Computed values

We ran DFT (PBEsol) on trigonal InYAl$_2$N$_4$ (space group P3m1, trigonal) and found that its c$_{44}$ is -1.75 GPa.
We ran MACE-MPA-0 (machine-learned potential) on orthorhombic Ba$_3$PbO$_4$ (space group Cmmm, orthorhombic) and found that its V/N is 21.0 Å³/atom.
We ran DFT (r2SCAN) on tetragonal Al$_2$GaSb$_2$As (space group I4mm, tetragonal) and found that its spectral reflectance at 589 nm is 61.21 %, its 589 nm refractive index is 4.349, its optical constant k at λ = 589 nm is 4.029, its 193 nm refractive index is 0.873 and its optical constant k at λ = 193 nm is 2.493.
When tetragonal Ti$_2$MnPd$_2$CoAl$_2$ (space group P$\bar{4}$m2, tetragonal) is calculated with PET-OMat-S (machine-learned potential), the bulk modulus K is 158 GPa.
We ran DFT (r2SCAN) on 1:2 ordered perovskite Ba$_3$MgTa$_2$O$_9$ (pressurized to 9 GPa) and found that its calculated smallest direct gap is 4.059 eV.
We ran MACE-MPA-0 (machine-learned potential) on tetragonal TiVAl (space group I4mm, tetragonal) and found that its min. optical phonon freq. at Γ (imag. as negative) is 190.7 cm⁻¹.
When Fe2AsI (space group R3m) is calculated with rev-vdW-DF2 (remark: doubtful: the run may have ended in a false, metastable or unconverged electronic or spin state), the V/N is 20.9 Å³/atom.
We ran DFT (r2SCAN) on PtIn4 (space group Im-3m) and found that its ΔE$_f$ is -0.18 eV per atom.
When rock-salt LiBr is calculated with DFT-LDA, the V/N is 18.7 Å³/atom. Experiment gives it a volume of 20.81 Å³/atom (diffraction).
We ran DFT-LDA on 2H-WTe$_2$ (+1.5% uniaxial deformation along [11$\bar{2}$0]) and found that its median photon energy of the optical transitions is 3.213 eV.
We ran hybrid DFT (HSE06) on tetragonal BeCdGe$_2$As$_4$ (space group I$\bar{4}$2m, tetragonal) and found that its calculated band-gap energy is 0.22 eV.
When tetragonal Ba$_2$Mn$_3$Sb$_2$O$_2$ (space group I4/mmm, tetragonal) is calculated with PBEsol+SOC, the magnetization M is 0.91 Bohr magnetons per atom.